Relaxed structures from a DFT study of Ru on As's site in As2Se3 (P21/c)

They can include metastable forms and reference structures, such as a clean host or a free molecule. Learned potentials proposed many of the starting structures, and made any amorphous part.

A periodic cell (As23RuSe36, charge +3), relaxed in DD-RSH-CAM with forces of up to 0.11 eV/Å left:
60
Lattice="0 9.9959 0 0.1042 0 12.0943 12.9675 0 0.0064" pbc="T T T"
As 8.28 6.74 0.245
As 3.992 6.963 0.202
As 0.118 6.737 0.434
Se 1.1 3.504 1.088
Se 0.325 9.026 1.121
Se 9.017 8.784 1.22
Se 4.691 9.001 1.202
Se 6.14 2.297 1.482
Se 10.378 2.034 1.633
Se 6.696 6.018 1.914
Se 11.399 6.032 2.017
Se 2.379 6.354 1.958
As 6.199 8.148 2.887
As 10.669 8.159 2.859
As 1.889 8.53 2.888
As 8.925 3.074 3.327
As 4.868 3.303 3.307
As 12.992 3.36 3.334
Se 0.079 1.034 3.901
Se 8.135 0.938 4.081
Se 4.177 1.19 4.185
Se 9.317 7.143 4.62
Se 4.767 7.179 4.599
Se 0.537 7.4 4.591
Se 1.907 4.075 4.717
Se 6.449 3.924 5.035
Se 10.492 3.409 5.15
As 11.098 1.107 5.356
As 2.567 2.035 5.778
As 6.89 1.75 5.967
As 6.171 8.347 6.214
As 10.75 8.138 6.268
As 1.958 8.411 6.273
Se 2.571 6.297 7.202
Se 7.026 6.359 7.242
Se 11.283 6.047 7.275
Se 12.036 1.478 7.547
Se 4 3.091 7.475
Se 8.49 2.739 7.724
Se 9.073 9.206 7.839
Se 4.725 9.107 7.981
Se 0.442 8.978 8.106
As 12.89 6.731 8.885
As 4.119 6.992 8.931
As 8.514 7.102 8.972
Ru 10.167 1.096 9.104
As 2.742 1.82 9.085
As 6.74 2.053 9.31
Se 1.495 3.72 9.867
Se 6.383 4.207 10.247
Se 11.046 3.225 10.327
Se 11.346 7.568 10.648
Se 2.715 8.042 10.619
Se 11.499 9.932 10.624
Se 7.054 7.962 10.684
Se 8.36 1.146 10.911
Se 4.189 1.377 10.961
As 0.237 2.338 11.358
As 4.835 3.466 11.949
As 9.257 3.147 11.999
